DFT results

| Formula | Symmetry | System | Method | Remark | Result | measured |
|---|---|---|---|---|---|---|
| ordered In0.5Al0.5P0.5As0.5 | P3m1, no. 156 | - | DFT (PBEsol) | - | density 4.266 g/cm³; mean distance to the nearest neighbour 2.436 Å; lattice constant a 4.078 Å; lattice constant c 6.695 Å; mean distance from the Al site to its 4 nearest neighbours 2.454 Å | - |
| Mg4As2O9 | P-3c1, no. 165 | ε_biax = -3.6% in the (0001) plane | DFT (PBE) | - | energy relative to the unstrained cell 32.22 meV/atom; mean in-plane stress, positive in tension -14.84 GPa | - |
| diamond-cubic Ge | Fd-3m, no. 227 | - | DFT (LDA) | - | volume 22.3 Å³ per atom | volume = 22.64 Å³/atom (298 K, diffraction) |
| ordered Al0.75In0.25N | Pm-3m, no. 221 | - | DFT (LDA) | without LO-TO splitting | highest zone-center phonon 753 cm⁻¹ | - |
| yttrium aluminum oxide (YAlO3) | Imma, no. 74 | ε_biax = +1% in the (001) plane | DFT (LDA) | - | calculated band gap 4.33 eV | - |
| In2CuSn | P3m1 | - | PET-OMat-S (machine-learned potential) | doubtful: it relaxed to a cell whose proportions differ from the given one's by over 8%; without LO-TO splitting | highest zone-center phonon 156 cm⁻¹ | - |
| BiSbSeTe2 | - | 2D sheet, uniaxially strained by -1.5% along a shortest lattice vector | HSE06@PBE | - | calculated smallest direct gap 1.425 eV | - |
| molybdenum telluride (MoTe2) | P21/m, no. 11 | ε_[010] = -0.5%, uniaxial | rev-vdW-DF2 | - | volume 25.5 Å³ per atom | unstrained MoTe2 (P63/mmc): volume = 24.96 Å³/atom (diffraction) |